Q: What does PET-MAD-S 1.6 (machine-learned potential) give for In₅GaP₂Sb₄ (space group Cm, monoclinic)?
A: The average volume per atom is 31 Å3/atom.

Q: What does PBEsol give for V_{Si} (q = 0) in Sr₂RuRhSi₂ (space group P4̄m2, tetragonal) (24-atom host supercell)?
A: The D(E) averaged from about 0.4 eV below to about 0.4 eV above EF is 0.547 states/eV per atom.

Task: estimate the r2SCAN result for Cd_{Cu} (site 1 of 4) in Pt₄PdCu₇ (space group P3̄m1, trigonal) (3.57% Cd doping).
Answer: lattice parameter along the a axis 2.704 Å, c 25.43 Å, average distance from the impurity site to the 12 nearest atoms 2.724 Å and relative change in volume per atom 1.081 %

Q: What does LDA give for Si substituting for In in Y4InSnC2 (space group P-6m2) (1 in 4) (remark: doubtful: it includes the strain energy of another functional's geometry)?
A: The substitution energy E_sub is 0.3 eV.

Task: estimate the PET-OMAD-S+D3(BJ) (machine-learned potential) result for the (100) facet of Sr₂TeH₂ (space group I4/mmm, tetragonal) (10.3 Å thick layer).
Answer: surface energy 1.2 J m-2

Q: What does BEEF-vdW give for BiSb2Te4 (space group R-3m)?
A: The heat of formation is -0.1 eV/atom.

Q: What does HSE06+D3(BJ) give for Si substituting for S in tetradymite (Bi2Te2S) (space group R-3m) (14.3% Si)?
A: The computed largest eigenvalue gap in the neighborhood of the Fermi level is 0.659 eV and the computed HOMO-LUMO energy gap ΔEHL is 0.000 eV.
Experimentally, undoped Bi2Te2S (R-3m) has a band gap of 0.22 eV (polycrystal, from the Seebeck coefficient against temperature).

Q: What does r2SCAN give for the (100) surface of CrB-type YGe (space group Cmcm) (4.2 Å film)?
A: The workfunction is 3.8 eV.

Q: What does SCAN+rVV10 give for V_{Ti} (q = 0) (site 3 of 6) in Ti₆PtNiSi₈ (space group Pm, monoclinic) (32-atom cell, μi = μi(pure element)) (remark: doubtful: it includes the strain energy of another functional's geometry)?
A: The E_form is 2.3 eV.

Q: What does PBEsol give for the (11-20) surface of ScPd2AgGa2 (space group P-3m1) (8.8 Å film)?
A: The D(E) averaged from about 0.2 eV below to about 0.2 eV above EF is 0.485 states/eV per atom.

Q: What does HSE12s give for the (110) surface of RhCoZnAl (space group F-43m) (6.2 Å film)?
A: The computed energy gap is 0.0 eV.

Q: What does PBEsol give for the (001) surface of Zr2O (space group Pnnm) (9.6 Å film)?
A: The surface energy is 1.9 J m-2.

Task: estimate the HSE06 result for C_{Si} (q = 0) (next to 3 C) in Si₃C (space group P3̄m1, trigonal) (32-atom simulation cell, Si-rich chemical potentials) (remark: doubtful: it includes the strain energy of another functional's geometry).
Answer: E_form 4.0 eV

Task: estimate the MACE-MPA-0 (machine-learned potential) result for La₂NiPtSn (space group Pm, monoclinic).
Answer: average volume per atom 24 Å3/atom

Task: estimate the r2SCAN result for the (001) facet of NaAsS₂ (space group C2/c, monoclinic) (8.2 Å thick layer).
Answer: surface energy 0.2 J m-2

Q: What does r2SCAN give for P_{S} (site 2 of 3) in Ga₆Al₂Se₅S₃ (space group P3m1, trigonal) (1-in-9 replacement)?
A: The total magnetization of the cell is 1 Bohr magnetons and the maximum site-projected spin moment is 0.317 Bohr magnetons.